With DFT (r2SCAN), we obtain for GaPd2Li (P63/mmc) a volume of 15.8 Å³ per atom.
With r2SCAN+rVV10, we obtain for a (0 1 3)-oriented In3KCl6 surface (Pmc21) (remark: perhaps lowered by a distortion) a γ_surf of 0.11 J/m^2.
Calculations on Ga2MgN2 (R-3m) with DFT (r2SCAN) yield a volume of 11.6 Å³ per atom.
With DFT (r2SCAN), we obtain for BeZnSi2N4 (I-4) a volume of 9.3 Å³ per atom.
With r2SCAN+U, we obtain for VRh2KO6 (Cmc21) a formation energy from the elements of -1.61 eV atom⁻¹.
Calculations on BeTi3B4C (P-6m2) with phonons alone in r2SCAN, at 300 K yield an electronic mean free path ℓ at T = 300 K calculated with r²SCAN of 29.6 nm.
Calculations on Ruddlesden-Popper distrontium iridium tetroxide with DFT (r2SCAN) (remark: the magnetic order is undecided) yield a maximum local moment m_max of 0.47 Bohr magnetons, a magnetization of 0.12 T, a magnitude of the spin polarization at the Fermi level of 81 % and a ferromagnetic stabilization energy relative to the lowest competing magnetic order of 0.0 meV per magnetic atom. When it is measured, the ordered moment is 0.208 μB (for Ir, at 4 K, by neutron diffraction, on a single crystal) and the saturation moment per atom is 0.02 μB (weak ferromagnetic moment from spin canting, approximate).
Calculations on Al3AgSb2Te2 (P-4m2) (temperature: 300) with hybrid DFT (HSE06) yield a component of the lattice thermal conductivity tensor along c at 300 K (DFT-HSE06, BTE) of 1.93 W m⁻¹ K⁻¹.
Calculations on InGeS (P-3m1) with r2SCAN+rVV10 yield a volume of 25.2 Å³ per atom.
Calculations on Zn3CdSb8O16 (C2) with hybrid DFT (HSE06) yield a calculated VBM–CBM gap of 3.36 eV.
With DFT (r2SCAN), we obtain for In9Ag2Eu3 (Immm) a shear modulus of 29 GPa and an elastic modulus (E) of 73 GPa.
With DFT (r2SCAN), we obtain for a (4 0 -1)-oriented W2BaCs2O8 surface (C2/c) a γ_surf of 0.24 J/m^2.
Calculations on hafnium silicon telluride (HfSiTe) (P4/nmm) (spin-orbit: if heavy) with the Boltzmann equation for a metal (r2SCAN, scaled by Ziman's formula, with PBEsol's spin-orbit correction) yield a ρ_ph(77 K) from Ziman's formula (r2SCAN, with any SOC correction) of 2.14 micro-ohm cm.
Calculations on FeLiK2F6 (Fm-3m) (temperature: 300) with Boltzmann equation in PET-OMat, on a structure that the potential relaxed and DFT didn't yield an average phonon linewidth as a percentage of frequency at 300 K from a BTE calculation with a machine learning potential (MLP) of 10.10 %.
Calculations on Ti6Be2BC6 (R-3m) with DFT-PBEsol yield a net magnetization of 0.00 μB/atom.
Calculations on GaLiAs4 (F222) with r2SCAN+rVV10 yield a net magnetization of 0.00 μB/atom.